Calculated properties

We ran PBE+D3(BJ) on 3R-molybdenum disulphide (pressure: 0.5 GPa) (remark: without LO-TO splitting) and found that its top optical phonon is 464 cm-1. As measured, MoS2 (P63/mmc) at ambient pressure has a highest zone-centre phonon of 470 cm⁻¹ (300 K, infrared reflectivity).